| compound | space group | functional | result | experiment |
|---|---|---|---|---|
| Li2ZnGeO4 | Pc | DFT-r2SCAN | optical dielectric constant 3.10 | - |
| SrHfGeO5 | C2/c | PBE0 | optical dielectric constant 3.32; min. optical phonon freq. (Γ point) 56 1/cm; wavenumber of the highest vibrational mode at the Brillouin zone center with TO–LO splitting 875 1/cm | - |
| Li2Si2O5 | Ccc2 | DFT-HSE06 | optical dielectric constant 2.36; min. optical phonon freq. (Γ point) 135 1/cm; wavenumber of the highest vibrational mode at the Brillouin zone center with TO–LO splitting 1271 1/cm | - |
| Al2SbAs | I-42d | HSEsol | optical dielectric constant 9.28; min. optical phonon freq. (Γ point) 81 1/cm; wavenumber of the highest vibrational mode at the Brillouin zone center with TO–LO splitting 378 1/cm | - |
| Y2HgO4 | Fd-3m | r²SCANh | optical dielectric constant 4.26; min. optical phonon freq. (Γ point) 64 1/cm; wavenumber of the highest vibrational mode at the Brillouin zone center with TO–LO splitting 560 1/cm | - |
| Mg5Te4S | I-4m2 | DFT-r2SCAN | optical dielectric constant 4.83 | - |
| orthorhombic GeS2 | Fdd2 | DFT-r2SCAN | optical dielectric constant 4.84 | - |
| B3 CaO | - | DFT-HSE06 | optical dielectric constant 2.90; min. optical phonon freq. (Γ point) 378 1/cm; wavenumber of the highest vibrational mode at the Brillouin zone center with TO–LO splitting 571 1/cm | CaO (Fm-3m): electronic permittivity 3.28 (square of refractive index, labelled sodium D line) |
| Sm3GaO6 | Cmc21 | DFT-r2SCAN | optical dielectric constant 3.97; min. optical phonon freq. (Γ point) 72 1/cm; wavenumber of the highest vibrational mode at the Brillouin zone center with TO–LO splitting 668 1/cm; mean wavenumber of the polar vibrational modes 230 1/cm | - |
| B-Nb2O5 | C2/c | r²SCANh | optical dielectric constant 5.29; min. optical phonon freq. (Γ point) 105 1/cm; wavenumber of the highest vibrational mode at the Brillouin zone center with TO–LO splitting 995 1/cm | - |
| BaTi6O13 | C2/m | r²SCANh | optical dielectric constant 4.56; min. optical phonon freq. (Γ point) 46 1/cm; wavenumber of the highest vibrational mode at the Brillouin zone center with TO–LO splitting 1056 1/cm | - |
| LuTiTaO6 | P21/c | r²SCANh | optical dielectric constant 4.61; min. optical phonon freq. (Γ point) 66 1/cm; wavenumber of the highest vibrational mode at the Brillouin zone center with TO–LO splitting 878 1/cm | - |
| BaSi(PO4)2 | C2/m | r²SCAN0 | optical dielectric constant 2.59; min. optical phonon freq. (Γ point) 91 1/cm; wavenumber of the highest vibrational mode at the Brillouin zone center with TO–LO splitting 1310 1/cm | - |
| In2AlP3 | Imm2 | r²SCANh | optical dielectric constant 8.25; min. optical phonon freq. (Γ point) 73 1/cm; wavenumber of the highest vibrational mode at the Brillouin zone center with TO–LO splitting 453 1/cm | - |
| K4GeSe4 | Pnma | DFT-r2SCAN | optical dielectric constant 3.76 | - |
| chalcopyrite CdSnP2 | I-42d | HSEsol | optical dielectric constant 9.82; min. optical phonon freq. (Γ point) 62 1/cm; wavenumber of the highest vibrational mode at the Brillouin zone center with TO–LO splitting 371 1/cm; maximum eigenvalue of the total (electronic + ionic) static dielectric tensor 12.36 | electronic permittivity 10 (chalcopyrite, 300 K, unpolarized, infrared) |
| gallite (CuGaS2) | - | B3LYP | optical dielectric constant 6.44; min. optical phonon freq. (Γ point) 80 1/cm; wavenumber of the highest vibrational mode at the Brillouin zone center with TO–LO splitting 378 1/cm | electronic permittivity 6.15 (chalcopyrite) |
| Ba4ZrO6 | R-3c | r²SCAN0 | optical dielectric constant 3.67; min. optical phonon freq. (Γ point) 48 1/cm; wavenumber of the highest vibrational mode at the Brillouin zone center with TO–LO splitting 596 1/cm | - |
| BiScO3 | R3c | DFT-r2SCAN | optical dielectric constant 5.44; min. optical phonon freq. (Γ point) 76 1/cm; wavenumber of the highest vibrational mode at the Brillouin zone center with TO–LO splitting 668 1/cm | - |
| Ca4MnSe5 | I-4 | HSE06, on the structure from r²SCAN+rVV10 | optical dielectric constant 3.86 | - |
| Y3MnO7 | C2221 | HSE06, on the structure from r²SCAN | optical dielectric constant 5.13 | - |
| Ba3La4O9 | R3 | DFT-r2SCAN | optical dielectric constant 3.96; min. optical phonon freq. (Γ point) 43 1/cm; wavenumber of the highest vibrational mode at the Brillouin zone center with TO–LO splitting 596 1/cm; mean wavenumber of the polar vibrational modes 82 1/cm | - |
| LaAgO2 | R-3m | r²SCANh | optical dielectric constant 4.23; min. optical phonon freq. (Γ point) 85 1/cm; wavenumber of the highest vibrational mode at the Brillouin zone center with TO–LO splitting 622 1/cm | - |
| Sr2DyTaO6 | P21/c | DFT-r2SCAN | optical dielectric constant 4.06 | - |
| HoTa3O9 | P21/m | r²SCANh | optical dielectric constant 4.62; min. optical phonon freq. (Γ point) -40 1/cm; wavenumber of the highest vibrational mode at the Brillouin zone center with TO–LO splitting 976 1/cm | - |
| Gd2GaSbO7 | Imma | HSE06, on the structure from r²SCAN | optical dielectric constant 3.98 | - |
| CuCo2SiO5 | C2/m | HSE06, on the structure from r²SCAN+U | optical dielectric constant 3.52 | - |
| orthorhombic Y2TiO5 | Pnma | r²SCANh | optical dielectric constant 3.90; min. optical phonon freq. (Γ point) 88 1/cm; wavenumber of the highest vibrational mode at the Brillouin zone center with TO–LO splitting 901 1/cm | - |
| PrHfF7 | P21 | r²SCAN0 | optical dielectric constant 2.05; min. optical phonon freq. (Γ point) 39 1/cm; wavenumber of the highest vibrational mode at the Brillouin zone center with TO–LO splitting 652 1/cm | - |
| ZnIn2SnO6 | R3 | r²SCANh | optical dielectric constant 4.10; min. optical phonon freq. (Γ point) 116 1/cm; wavenumber of the highest vibrational mode at the Brillouin zone center with TO–LO splitting 669 1/cm | - |
| BaAl2O(BO3)2 | R32 | DFT-HSE06 | optical dielectric constant 2.34; min. optical phonon freq. (Γ point) 49 1/cm; wavenumber of the highest vibrational mode at the Brillouin zone center with TO–LO splitting 1422 1/cm | electronic permittivity 2.46 (in the basal plane, square of the refractive index at the longest measured wavelength) |
| La2Zr2O7 pyrochlore | - | HSEsol | optical dielectric constant 4.23; min. optical phonon freq. (Γ point) 57 1/cm; wavenumber of the highest vibrational mode at the Brillouin zone center with TO–LO splitting 760 1/cm | - |